Computed values

| Crystal | Space group | Functional | Volume [Å³ per atom] | experiment |
|---|---|---|---|---|
| NaAg4Cl5 | I4/mmm | r²SCAN | 21.4 | - |
| BaPbTi2O6 | Pmm2 | GGA-PBEsol | 12.5 | - |
| NbFeGe | Pnma, no. 62 | r²SCAN | 14.1 | - |
| HfPd2In | P4/mmm | r²SCAN | 18.1 | - |
| Sr4In2Au6SnGe7 | I-42m | r²SCAN | 22.5 | - |
| Rh5NiIn6 | P2/m | r²SCAN+rVV10 | 16.1 | - |
| IrNi$_2$Sb$_6$ | P-31m, no. 162 | r²SCAN | 21.6 | - |
| In$_3$GaTe$_3$S | Cm, no. 8 | MACE-MPA-0+D3(BJ) (machine-learned potential) | 31.8 | - |
| Nb3Cr | C2/m | GGA-PBEsol | 16.0 | - |
| arsenic dioxide (AsO$_2$) | Pnma, no. 62 | rev-vdW-DF2 | 13.7 | volume 13.63 Å³/atom (diffraction) |
| Ba$_4$GeBr$_4$ | P-1, no. 2 | r²SCAN | 43.9 | - |
| Ca$_2$RuCoSn$_4$ | Pm, no. 6 | MACE-MPA-0 (machine-learned potential) | 21.9 | - |